DFT results

rubidium vanadium selenide (Rb2VSe3) [C2/m, No. 12] by r²SCAN+rVV10 => ΔEf -1.24 eV atom⁻¹
Nb3ICl7 [P3m1, No. 156] by r²SCAN+rVV10 => ΔEf -1.52 eV atom⁻¹
Cr2C [R-3m] by r²SCAN => ΔEf 0.07 eV atom⁻¹
BrCl [Cmcm, No. 63] by r²SCAN+rVV10 => ΔEf -0.13 eV atom⁻¹
lanthanum bismuth selenide (La3BiSe6) [Cmc21, No. 36] by r²SCAN+rVV10 => ΔEf -1.82 eV atom⁻¹
calcium tin arsenide (Ca2Sn2As3) [C2/m, No. 12] by r²SCAN+rVV10 => ΔEf -0.74 eV atom⁻¹
aluminum titanium nitride (AlTi7N8) [Fm-3m, No. 225] by r²SCAN => ΔEf -1.83 eV atom⁻¹
SrCu3Ag2 [P6/mmm] by r²SCAN => ΔEf -0.04 eV atom⁻¹
C2H6O2S [Cmcm, No. 63] by r²SCAN+rVV10 => ΔEf -0.49 eV atom⁻¹ [experiment: formation enthalpy = -449.8 kJ/mol (quoted from NIST WebBook)]
LaPdBi [P63/mmc] by r²SCAN+rVV10 => ΔEf -1.03 eV atom⁻¹
cesium rubidium iron chloride (CsRb2FeCl5) [I4/mcm, No. 140] by r²SCAN+U+rVV10 => ΔEf -1.95 eV atom⁻¹
Ti3Co4As4 [Pm] by r²SCAN => ΔEf -0.61 eV atom⁻¹